{"formula": "cubic BaSi₂", "case": "uniaxial strain ε = +0.5% along [001]", "xc": "DFT (r2SCAN)", "remark": "without LO-TO splitting", "maximum zone-center phonon frequency (no LO-TO splitting) [1/cm]": 350, "lab value": "BaSi2 (orthorhombic, Pnma): highest zone-centre phonon = 486 cm⁻¹ (film, Raman microscopy)"}
{"formula": "monoclinic BaAs₂P", "sg": "#12", "xc": "DFT (r2SCAN)", "remark": "without LO-TO splitting", "maximum zone-center phonon frequency (no LO-TO splitting) [1/cm]": 422}
{"formula": "Sc3W2Se", "sg": "Immm", "xc": "PET-OMAD-S (machine-learned potential)", "remark": "without LO-TO splitting", "maximum zone-center phonon frequency (no LO-TO splitting) [1/cm]": 417}
{"formula": "brookite TiO2", "sg": "Pbca", "xc": "CHGNet 0.3.0 (machine-learned potential)", "remark": "without LO-TO splitting", "maximum zone-center phonon frequency (no LO-TO splitting) [1/cm]": 768, "lab value": "TiO2 (rutile, P42/mnm): highest zone-centre phonon = 826 cm⁻¹ (single crystal, B2g mode)"}
{"formula": "tetragonal ordered MgS₀.₈Te₀.₂", "sg": "#119", "xc": "DFT (r2SCAN)", "remark": "without LO-TO splitting", "maximum zone-center phonon frequency (no LO-TO splitting) [1/cm]": 390}
{"formula": "In2Ga3P4Sb", "sg": "R3m", "case": "+1.6% biaxial strain in the (0001) plane", "xc": "DFT (r2SCAN)", "remark": "without LO-TO splitting", "maximum zone-center phonon frequency (no LO-TO splitting) [1/cm]": 361}
{"formula": "orthorhombic CO₂", "sg": "#20", "xc": "DFT (r2SCAN)", "remark": "without LO-TO splitting", "maximum zone-center phonon frequency (no LO-TO splitting) [1/cm]": 1255, "lab value": "CO2 (alpha-CO2 (cubic), Pa-3): highest zone-centre phonon = 2344 cm⁻¹ (film, 65 K, infrared transmission spectroscopy)"}
{"formula": "monoclinic Sr₂SiGeO₆", "sg": "#4", "xc": "DFT-PBEsol", "remark": "without LO-TO splitting", "maximum zone-center phonon frequency (no LO-TO splitting) [1/cm]": 1004}
{"formula": "tetragonal CsCaP", "sg": "#129", "case": "under biaxial strain of -1% in the (001) plane", "xc": "DFT-PBEsol", "remark": "without LO-TO splitting", "maximum zone-center phonon frequency (no LO-TO splitting) [1/cm]": 249}
{"formula": "monoclinic BiGaO₃", "sg": "#8", "xc": "DFT-PBEsol", "remark": "without LO-TO splitting", "maximum zone-center phonon frequency (no LO-TO splitting) [1/cm]": 631}
{"formula": "CsNaGe2F6", "sg": "Pm", "xc": "DFT (r2SCAN)", "remark": "without LO-TO splitting", "maximum zone-center phonon frequency (no LO-TO splitting) [1/cm]": 569}
{"formula": "ZnSiO3", "sg": "R-3c", "xc": "MACE-MPA-0 (machine-learned potential)", "remark": "without LO-TO splitting", "maximum zone-center phonon frequency (no LO-TO splitting) [1/cm]": 989}
{"formula": "cubic Mg₂Sc₆N", "sg": "#225", "xc": "DFT (LDA)", "remark": "without LO-TO splitting", "maximum zone-center phonon frequency (no LO-TO splitting) [1/cm]": 438}
{"formula": "1T-TiSe2", "sg": "P-3m1", "xc": "HSE06+D3(BJ)", "remark": "without LO-TO splitting", "maximum zone-center phonon frequency (no LO-TO splitting) [1/cm]": 340}
{"formula": "LaCo2SiAs", "sg": "I4mm", "xc": "DFT (r2SCAN)", "remark": "without LO-TO splitting", "maximum zone-center phonon frequency (no LO-TO splitting) [1/cm]": 365}
{"formula": "CuPt", "sg": "P4/mmm", "xc": "DFT (r2SCAN)", "remark": "without LO-TO splitting", "maximum zone-center phonon frequency (no LO-TO splitting) [1/cm]": 231}